A vanadium-on-Te substitution (3-fold site) in GeAs2Te4 (space group R-3m, #166) (substitution level 1/16) was studied in PBEsol+DMFT, where its largest persistent d-electron local moment in the paramagnet equals 3.289 μB and its maximum equal-time d-shell moment equals 3.507 μB.
Within HISS, a (100)-oriented ordered Sn0.5Ge0.5S0.5Se0.5 surface (space group Pmmn, #59) (slab thickness = 8.0 Å) is found to have a conduction band minimum below the vacuum level of 3.72 eV.
ordered Hf0.5Zr0.5S1.25Te0.75 (space group P1, #1) was studied in vdW-DF3-opt2, where its near-Fermi-level density of states (DOS, window half-width ≈ 0.4 eV) equals 0.222 states/eV per atom.
Experimentally, undoped InSe (P63/mmc) has a band gap of 1.34 eV (12 K, photoluminescence). A Ta-on-In substitution (TaIn) in beta-InSe (substitution level 1/16) was studied in DD-RSH-CAM (remark: doubtful), where its calculated largest eigenvalue gap in the neighborhood of the Fermi level equals 1.028 eV.
Within vdW-DF, a Re-on-In substitution (ReIn) in orthorhombic InLaO3 (space group Pnma, #62) (substitution level 1/8) (remark: doubtful: differences from other cells or methods may come from unequal k-meshes, smearings or other settings) is found to have a max. atomic spin moment m_s of 1.473 μB.
Al5RuMo2 (space group P4/mmm, #123) was studied in mBEEF, where its near-Fermi-level density of states (DOS, window half-width ≈ 0.4 eV) equals 0.631 states/eV per atom.
Mg3La3AuIn2 (space group P-62m) was studied in PET-OMat-S (machine-learned potential), where its bulk modulus K equals 48 GPa.
Within PBEsol, a (110)-oriented AlYO3 surface (space group Pmc21, #26) (slab thickness = 11.8 Å) is found to have a specific surface energy of 1.51 J m-2.
A (110) slab of Bi4CuAu5 (about 12 Å thick, with arsenic in place of the outermost bismuth) was studied in N12, where its near-Fermi-level density of states (DOS, window half-width ≈ 0.2 eV) equals 0.493 states/eV per atom.
A neutral Pd vacancy (site 2 of 4) in Ta2CrPd9 (space group P4/mmm) (24-atom cell, from the pure elements) was studied in vdW-DF-C09 (remark: doubtful: it includes the strain energy of another functional's geometry), where its E_f equals 2.70 eV.
Within MS-B86bl, neutral antisite Al on the Nb sublattice (AlNb) in AlMoNbC (space group P63mc, #186) (32-atom host supercell) is found to have a near-Fermi-level density of states (DOS, window half-width ≈ 0.4 eV) of 0.423 states/eV per atom.
Within r²SCAN, Fe substituting for Al in AgAlO2 (space group Pna21) (1 in 8) is found to have a M_tot per cell of 5 μB and a max. atomic spin moment m_s of 3.843 μB.